Calculated properties

Task: estimate the PBE+U result for K$_{2}$MnF$_{4}$ (I4/mmm).
Answer: magnetic moment 0.0 μ_B/atom

Task: estimate the r2SCAN result for PtNi (P4/nmm).
Answer: magnetic moment 0.5 μ_B/atom
Experiment gives PtNi (disordered, Fm-3m) a saturation moment per atom of 0.25 μB (disordered, vibrating sample magnetometer).

Q: What does SevenNet-0+D3(BJ) (machine-learned potential) give for GeSi$_{5}$N$_{8}$ (Pm)?
A: The V/N is 11 Å³/atom.

Task: estimate the PBE result for Ti$_{3}$AlB (Pm$\bar{3}$m).
Answer: average DOS within approximately ±0.2 eV of the Fermi level 0.614 states/eV per atom

Task: estimate the PBE result for Cd$_{2}$Hg$_{3}$Se$_{2}$Te$_{3}$ (Imm2) (+1.5% equibiaxial strain in (001)).
Answer: E(ε) − E(0) 1.768 meV/atom and ⟨σ$_{∥}$⟩ (tension positive) 0.541 GPa

Task: estimate the LDA result for Sn$_{2}$OF$_{2}$ (C2/m) ([001] axis strained uniaxially by -1.5%).
Answer: V/N 17 Å³/atom
Experiment gives unstrained Sn2OF2 (C2/m) a volume of 18.87 Å³/atom (diffraction).

Q: What does revPBE give for MgCdSiGeO6 (R3) (+2.25% biaxial strain in the (0001) plane) (remark: doubtful: it includes the strain energy of another functional's geometry)?
A: The E(ε) − E(0) is 6.216 meV/atom.

Q: What does PET-OMat-S (machine-learned potential) give for Mg$_{2}$Mn$_{2}$N (P4/mmm)?
A: The formation energy per atom is 0.0 eV/atom.

Q: What does LDA give for TiMoN$_{2}$ (P$\bar{6}$m2) ([0001] axis strained uniaxially by +1.5%)?
A: The average DOS within approximately ±0.2 eV of the Fermi level is 0.436 states/eV per atom.

Task: estimate the HSE06 result for HfSnO$_{4}$ (Pmc2$_{1}$).
Answer: calculated electronic band gap 4.4 eV

Task: estimate the r2SCAN result for B2 PdCu.
Answer: V/N 13 Å³/atom
As measured, it has a volume of 13.34 Å³/atom (diffraction).

Task: estimate the PBE result for β-pyrochlore RbOs$_{2}$O$_{6}$ ([001] axis strained uniaxially by -1.5%).
Answer: average DOS within approximately ±0.4 eV of the Fermi level 0.600 states/eV per atom